With r²SCAN+D4, we obtain for WS2 (space group P-62c) an interlayer sliding barrier of 0.09 meV/Å^2 and an interlayer slip barrier (harder-to-shear interface if there are two) of 0.09 meV/Å^2.
With DFT (r2SCAN), we obtain for ordered In$_{0.5}$Ga$_{0.25}$Al$_{0.25}$As (space group #160) a r2SCAN-calculated ε$_{inf}$ of 11.17.
Calculations on bcc elemental iron (double counting: fixed, kelvin: 600) with r²SCAN+DMFT at 600 K with a fixed double counting, paramagnetic yield a charge gap of the paramagnetic DMFT solution of 0.0 eV. In the lab, Fe (Im-3m) shows a band gap of 0 eV (a metal, no gap).
Calculations on scandium tungstate (space group #60) with r²SCAN+rVV10 yield a V/N of 18 Å^3/atom. Experimentally, it has a volume of 18.18 Å³/atom (200 K, diffraction).
With DFT (r2SCAN), we obtain for Li$_{3}$Mg$_{2}$NbO$_{6}$ (space group #70) a formation enthalpy of -2.7 eV atom⁻¹.
Calculations on RbSc$_{2}$Hf$_{2}$N$_{5}$ (space group #166) with DFT (r2SCAN) yield a B$_{0}$ of 163 GPa.
Calculations on MgAl$_{2}$C$_{2}$ (space group #186) with DFT (r2SCAN) yield an E$_{b}$ (hydrogenic donor) of 23.5 meV, an a$_{B}$* of a hydrogen-like donor of 21.3 Å and a static dielectric constant for point-charge screening of 14.4.
Calculations on RbNa2Ba2H5Br2 (space group I4/mmm) with DFT (r2SCAN) yield a formation enthalpy of -1.0 eV atom⁻¹.
Calculations on HgScIO$_{6}$ (space group #149) with r²SCAN+rVV10 yield a modulus of elasticity in shear of 27 GPa and a Young's modulus of 74 GPa.
Calculations on Zr$_{3}$Pd$_{2}$InN (space group #227) with DFT (PBEsol) yield a V/N of 17 Å^3/atom.
With r²SCAN+U, we obtain for SrMnSeO$_{6}$ (space group #149) a crystallographic density D$_{x}$ of 4.67 g/cm3 and an E$_{compound}$ − E$_{competing}$ phases of 81 meV per atom.
With the study of doping limits (r²SCAN+rVV10, against HSE06's band edges), we obtain for BeCdSn2As4 (space group I-42m) an upper limit of the Fermi level under n-type doping, measured down from the CBM of -0.49 eV, an E$_{pin}$(p-type) − E$_{VBM}$ of 0.01 eV and a minimum of the electron and hole doping limits of -0.49 eV.
Calculations on RbCa2Th2Ti4VO16 (space group C2/c) with DFT (r2SCAN) yield a calculated energy band gap of 0.2 eV.
With r²SCAN+rVV10, we obtain for Rb$_{2}$TlPt$_{3}$Ir$_{3}$B$_{7}$N$_{7}$Te$_{12}$ (space group #143) an area-normalized exfoliation energy of 29.7 meV/Å^2.
With DFT (r2SCAN), we obtain for Mn$_{2}$GaCr$_{3}$S$_{8}$ (space group #166) a maximum atomic magnetic moment μ$_{max}$ of 4.12 Bohr magnetons, a magnetic polarization J of 0.00 T and a FM stabilisation energy against the most favourable competing order of -13 meV per magnetic atom.
With r²SCAN+U, we obtain for Mg$_{2}$NiO$_{3}$ (space group #194) (remark: the magnetic order is undecided) a maximum atomic magnetic moment μ$_{max}$ of 1.69 Bohr magnetons, a magnetic polarization J of 0.42 T and a FM stabilisation energy against the most favourable competing order of 0.0 meV per magnetic atom.
With DFT (r2SCAN), we obtain for In$_{7}$Ga$_{5}$O$_{18}$ (space group #8) a calculated energy band gap of 2.1 eV.
Calculations on the (0001) Ta$_{3}$Al$_{2}$C$_{2}$ surface (space group #166) with DFT (r2SCAN) (remark: on (0001), nearest to Al) yield a ΔE‡_diss(H$_{2}$O*, r²SCAN) of 0.33 eV and a r2SCAN TS energy for H$_{2}$O dissociation relative to the gas-phase molecule and clean surface of -0.56 eV.
With DFT (r2SCAN), we obtain for barium monoxide (space group #216) a magnetic moment per atom of 0.0 μB per atom.
With DFT (r2SCAN), we obtain for LiCuGa$_{2}$O$_{4}$ (space group #7) a calculated energy band gap of 0.2 eV.
Calculations on In$_{18}$GeSb$_{6}$S$_{35}$ (space group #6) with HSEsol yield a formation enthalpy of -0.5 eV atom⁻¹.
Calculations on magnesium sulphide (space group #216) with DFT (r2SCAN) yield an energy gain upon hole self-trapping of 0.22 eV and a hole polaron level depth (ε$_{pol}$ − E$_{VBM}$) of 0.94 eV.
Calculations on Ca$_{2}$ZrO$_{4}$ (space group #61) with DFT (r2SCAN) yield a formation enthalpy of -3.5 eV atom⁻¹.
Calculations on Al2VO4 (space group P4122) with the spin-polarised Bethe-Salpeter equation (on G0W0's levels from HSE06) yield an E$_{dd}$ (lowest exciton, BSE) of 1.53 eV.
With RPBE, we obtain for the (0001) Ag$_{15}$AuHg$_{3}$In$_{5}$ surface (space group #164) (remark: relaxed again to a volume 9% larger than its try's) a S adsorption energy (RPBE) of 0.51 eV.
Calculations on Ca$_{3}$Cd$_{2}$O$_{5}$ (space group #71) with hybrid DFT (HSE06) yield a calculated energy band gap of 3.4 eV.
With r²SCAN+rVV10, we obtain for Cs$_{2}$Mo$_{3}$Re$_{3}$Sb$_{3}$Se$_{3}$ (space group #174) a magnetic moment per atom of 0.0 μB per atom.
With r²SCAN+rVV10, we obtain for MgAlSbSe (space group #29) a B$_{0}$ of 52 GPa.
Calculations on Ta2Se5 (space group P21/m) with r²SCAN+rVV10 yield a crystallographic density D$_{x}$ of 8.13 g/cm3, an E$_{compound}$ − E$_{competing}$ phases of 42 meV per atom, a cohesive energy (E$_{coh}$) of 5.11 eV atom⁻¹ and a DOS at E$_{F}$ of 0.24 per eV per atom.
With r²SCAN+rVV10, we obtain for CuGaGe$_{2}$P$_{4}$ (space group #7) a crystallographic density D$_{x}$ of 4.36 g/cm3, an E$_{compound}$ − E$_{competing}$ phases of 13 meV per atom and a cohesive energy (E$_{coh}$) of 3.92 eV atom⁻¹.
Calculations on TiNi$_{2}$Rh (space group #123) with DFT (r2SCAN) yield a formation enthalpy of -0.6 eV atom⁻¹.
With r²SCAN+rVV10, we obtain for the (001) Ta$_{2}$VTe$_{2}$ surface (space group #139) a γ$_{surf}$ of 0.2 J/m2.